Computed values

[DFT (PBE)] Ti2ZrHfN4 (space group Cmmm), +4.5% biaxial strain in the (001) plane, other dimensions held: DOS near EF (about ±0.2 eV) = 0.501 states/eV per atom, strain energy per atom = 76.58 meV per atom, average in-plane stress (σxx + σyy)/2 (tensile > 0) = 22.68 GPa
[vdW-DF2] zinc-blende GaSb (space group F-43m), +4.5% biaxial strain in the (001) plane, other dimensions held: strain energy per atom = 26.55 meV per atom, average in-plane stress (σxx + σyy)/2 (tensile > 0) = 2.572 GPa
[SCAN] Mg2Sn3O5 (space group I-4m2), on the lattice of Mg2Zn3O5: DOS near EF (about ±0.2 eV) = 0.218 states/eV per atom
[MS2] Nb2TiZrN4 (space group R3m), -2% biaxial strain in the (0001) plane: DOS near EF (about ±0.2 eV) = 0.430 states/eV per atom
[MS2] MoZrN2 (space group P-6m2): DOS near EF (about ±0.2 eV) = 0.452 states/eV per atom, mean magnitude of the group velocity on the Fermi surface = 2.597 10⁵ m/s
[HSE06@PBE] SnSi5C6 (space group P3m1), at 6 GPa: calculated band-gap energy = 1.5 eV
[DFT (PBEsol)] ordered EuS0.5Te0.5 (space group P4/mmm), +2% uniaxial strain along [001], other dimensions held: total magnetic moment per atom = 3.5 Bohr magnetons per atom
[PET-MAD-S 1.6 (machine-learned potential)] MgSiN2 (space group P3m1): bulk modulus = 156 GPa; vs measured: MgSiN2 (Pna21): bulk modulus = 184 GPa (powder)